LDA run on C4H10N2O4 (Pccn), +2% biaxial (010) strain at constant perpendicular cell length finished: calculated smallest valence-to-conduction band gap at the same k-point = 5.117 eV
rev-vdW-DF2 run on Ge4H11NO2Te (Pmn21) finished: calculated smallest valence-to-conduction band gap at the same k-point = 2.536 eV
GGA-PBEsol run on Cu2ZnO4 (I41/amd) finished: calculated smallest valence-to-conduction band gap at the same k-point = 0.440 eV
rev-vdW-DF2 run on TiSeS (P-4m2) finished: calculated smallest valence-to-conduction band gap at the same k-point = 1.076 eV
r²SCAN run on SnCl2F (I4/mmm) finished: calculated smallest valence-to-conduction band gap at the same k-point = 2.459 eV
HSE run on SrSiOSe2 (P212121) finished: calculated smallest valence-to-conduction band gap at the same k-point = 4.353 eV, direction-averaged hole mass mh (harmonic mean) = 0.889 m_e
HSE run on Pb2ZrTiN4 (P4mm), with the lattice vectors of Ba2ZrTiN4 finished: calculated smallest valence-to-conduction band gap at the same k-point = 1.042 eV
GGA-PBEsol run on ZrPt2S4Te2 (C2/m) finished: calculated smallest valence-to-conduction band gap at the same k-point = 0.259 eV
rVV10 run on C5H3Cl2HgI2Bi (C2/c) finished: calculated smallest valence-to-conduction band gap at the same k-point = 1.333 eV
HLE17 run on CaPdO3 (P63mc), with the lattice vectors of CaNiO3 finished: calculated smallest valence-to-conduction band gap at the same k-point = 1.975 eV
TPSSh run on Lu2S2Te (Immm), with the lattice vectors of Y2S2Te finished: calculated smallest valence-to-conduction band gap at the same k-point = 2.955 eV
GGA-PBEsol run on Ba2TiSnO6 (Fm-3m), -1.5% equibiaxial strain in (001) finished: calculated smallest valence-to-conduction band gap at the same k-point = 3.173 eV
r²SCAN run on hexagonal Be3N2, +1.5% equibiaxial strain in (0001) finished: calculated smallest valence-to-conduction band gap at the same k-point = 5.358 eV [expt.: Be3N2 (Ia-3): band gap = 3.8 eV (film, ellipsometry)]
GW (G0W0@PBEsol) run on Cs3H2F (Immm) finished: calculated smallest valence-to-conduction band gap at the same k-point = 4.982 eV, median optical transition energy = 13.30 eV
GGA-PBEsol run on CaSc2O4 (Pnma), +3.6% shear deformation between [100] and [010] finished: calculated smallest valence-to-conduction band gap at the same k-point = 3.443 eV
DD-RSH-CAM run on Ba2GaNbO6 (P4/mmm), -2.4% [100] uniaxial strain finished: calculated smallest valence-to-conduction band gap at the same k-point = 3.510 eV